Crystal & Symmetry & System & Theory & Energy of formation [eV/atom] & experimental value \\
\hline
KHF$_{2}$ & Pnnm & - & r²SCAN & -2.4 & KHF2 (α, I4/mcm): formation enthalpy -221.72 kcal/mol, or -2.4037 eV/atom (298 K) \\
BaScSi & P4/nmm & no spin & GGA-PBE & -0.5 & - \\
CsGeF$_{3}$ & R3m & - & r²SCAN+rVV10 & -2.7 & - \\
NaTlF$_{4}$ & P4/mmm & - & r²SCAN & -2.4 & - \\
CsCl-type TiCo & - & - & r²SCAN & -0.4 & formation enthalpy -82.6 kJ/mol (298 K, direct synthesis calorimetry) \\
AcPtP & P6$_{3}$/mmc & - & r²SCAN & -1.5 & - \\
ScAu2Al & Fm-3m & - & r²SCAN+rVV10 & -0.7 & - \\
SnB2O5 & C2 & - & r²SCAN & -2.1 & - \\